## Ru7Pt in #123
PET-OMat-S (machine-learned potential) results
single-crystal elastic constant C11: 447.3 GPa
single-crystal elastic constant C12: 125.1 GPa
single-crystal elastic constant C13: 188.5 GPa
single-crystal elastic constant C33: 468.6 GPa
single-crystal elastic constant C44: 112.8 GPa

## Si2CGe in #122, -1% biaxial strain parallel to (001)
DFT-r2SCAN results
average volume per atom: 14.7 Å^3/atom

## Hf2CSi in #26
DFT-r2SCAN results
calculated energy gap: 0.00 eV

## Eu2HgBi in #225
DFT-PBE results
average volume per atom: 31.2 Å^3/atom

## Al3As2Sb in #119
DFT-PBEsol results
cell parameter a: 4.135 Å
unit-cell parameter c: 17.51 Å
density: 3.912 g/cc
average distance from each atom to its closest neighbor: 2.509 Å

## Ga2AlN3 in #44, uniaxial strain ε = +2% along [010]
DFT-r2SCAN results
cell parameter a: 3.158 Å
b-axis lattice constant: 9.641 Å
unit-cell parameter c: 4.398 Å
density: 5.171 g/cc
average distance from each atom to its closest neighbor: 1.913 Å
min. Al–1NN distance: 1.895 Å

## PtNi3GeSi3 in Pm, -1.2% biaxial strain in the (001) plane
DFT-PBE results
density of electronic states g(E) within roughly 0.2 eV on either side of the Fermi level: 0.329 states/eV per atom
strain energy per atom: 3.129 meV atom⁻¹
average in-plane normal stress (+ tensile, − compressive): -3.150 GPa

## Mo3Fe3Sn2 in #166
DFT-PBEsol results
ΔE_f: 0.17 eV atom⁻¹

## SrSnNbTiO6 in #216, +1.5% biaxial strain parallel to (001)
DFT-PBE results
density: 5.610 g/cc
average distance from each atom to its closest neighbor: 2.170 Å
min. Sn–1NN distance: 2.840 Å
longest Sn–X distance (X = first-shell neighbor): 2.875 Å
relative change in the (001) interplanar spacing: -0.940 %

## Ca2SbPSe6 in #225
SevenNet-0 (machine-learned potential) results
lowest zone-centre optic mode frequency (negative when imaginary): -148.0 cm⁻¹

## Co3Pt3PdZn in #99
MACE-MPA-0 (machine-learned potential) results
bulk elastic modulus: 213 GPa

## As4SeO in #7, P = 2 GPa
rev-vdW-DF2 results
average volume per atom: 19.4 Å^3/atom

## ordered Mg0.5Zn0.5O in #166
DFT (LDA) results
ΔE_f: -2.46 eV atom⁻¹

## ordered Hf0.6Zr0.4N in #12, (001) in-plane biaxial strain of +4.5%, no out-of-plane cell relaxation
DFT-PBE results
average distance from each atom to its closest neighbor: 2.280 Å
min. Hf–1NN distance: 2.256 Å
longest Hf–X distance (X = first-shell neighbor): 2.380 Å

## BaPb3Al2Nb2O12 in #107
DFT-PBEsol results
average volume per atom: 12.3 Å^3/atom

## IrPtGeSi in Pm, +1.5% biaxial strain in the (001) plane
BLYP results
density of electronic states g(E) within roughly 0.2 eV on either side of the Fermi level: 0.178 states/eV per atom

## TiO2 in #180
mBJ results
remark: doubtful
harmonic average of the effective mass of holes over crystal directions: 2.342 m0
experimental value: TiO2 (anatase, I41/amd): hole mass = 0.8 m_e

## MnCo2NiB4 in Pm
DFT (LDA) results
magnetization M: 0.06 μB per atom

## Li5CrGe2O8 in #5
PBE+U results
ΔE_f: -2.25 eV atom⁻¹

## thortveitite (Sc2Si2O7), +1% biaxial strain parallel to (001)
DFT-PBE results
remark: doubtful
harmonic average of the effective mass of holes over crystal directions: 3.111 m0

## SbVSe4 in #187, magnetic moments reversed on every other (0001) plane
PBE+D3(BJ) results
calculated energy gap: 0.00 eV

## bcc Cr
MEAM (force field) results
bulk elastic modulus: 191 GPa
experimental value: bulk modulus = 160 GPa (bcc)

## KVO2 in #123
DFT-PBEsol results
density of electronic states g(E) within roughly 0.2 eV on either side of the Fermi level: 0.682 states/eV per atom
average band velocity magnitude at E_F: 1.854 10⁵ m/s
spin polarisation of the electronic states near the Fermi level: 99.88 %
maximum local spin moment: 1.987 Bohr magnetons

## GeBi2SeTe3 in #44
DFT-PBE results
ΔE_f: -0.12 eV atom⁻¹

## beta-Ga2O3 in #12
HSE06@PBE results
calculated energy gap: 4.01 eV
experimental value: band gap = 4.6 eV (beta, monoclinic, powder, 300 K, diffuse reflectance)

## Er3FeGe3 in Cmcm
DFT-PBE results
ΔE_f: -0.66 eV atom⁻¹

## Na2OsO4 in P-62m, -1.2% biaxial strain in the (0001) plane
DFT-PBE results
remark: doubtful: the gap is so narrow that the bands may be inverted
CBM effective mass: 8.96 m0

## GeSb2SeTe3, two-dimensional crystal, isotropic in-plane strain of +2.4%
DFT-PBEsol results
strain energy per atom: 8.026 meV atom⁻¹
avg. in-plane σ_2D (tension > 0): 2.454 N/m

## CsBa2PI2 in #187
optB86b-vdW results
CBM effective mass: 0.40 m0

## GeSc3SbS7 in P3m1
vdW-DF-cx results
harmonic average of the effective mass of holes over crystal directions: 1.644 m0

## NiRu2 in Immm
DFT-r2SCAN results
density: 11.45 g/cc
average distance from each atom to its closest neighbor: 2.594 Å
cell parameter a: 2.665 Å
b-axis lattice constant: 3.646 Å
unit-cell parameter c: 7.785 Å
mean bond length between the Ru site and its 12 nearest neighbours: 2.613 Å

## Nb2CN in #166
LAK results
remark: doubtful: it includes the strain energy of another functional's geometry
E − E(Imma ordering): -28.39 meV atom⁻¹